Compound, Symmetry, Case, Theory, Volume per atom [Å3/atom], expt.
NbSbO5, Cc, ε_biax = -2.4% in the (001) plane, MACE-MPA-0 (machine-learned potential), 12.0, -
2H-WTe2, -, ε_biax = -0.75% in the (0001) plane, rev-vdW-DF2, 25.2, -
LaCoO3, Imma, no spin, PBE, 11.3, LaCoO3 (Pm-3m): volume = 11.15 Å³/atom (diffraction)
Ni2PdIn3, Cmmm, ε_biax = +3% in the (001) plane, r²SCAN, 18.9, -
TaAg3, Pm-3m, +3% strain applied along the [111] axis, AM05, 17.3, -
B2 NiAl, Pm-3m, -, PET-OMAD-S (machine-learned potential), 11.7, volume = 11.96 Å³/atom (diffraction)
In3P2Sb, P3m1, -, r²SCAN, 28.7, -
VNbO4, Pc, -, PET-OMat-S (machine-learned potential), 11.7, -
Sc3La, Fm-3m, -, r²SCAN, 27.7, -
CdSb4, P21/c, -, PET-MAD-S 1.6 (machine-learned potential), 32.7, -
TaSi2C3, P3m1, -, PET-OMat-S (machine-learned potential), 11.7, -
ZrHfSiGe, Pmm2, -, PET-MAD-S 1.6 (machine-learned potential), 18.4, -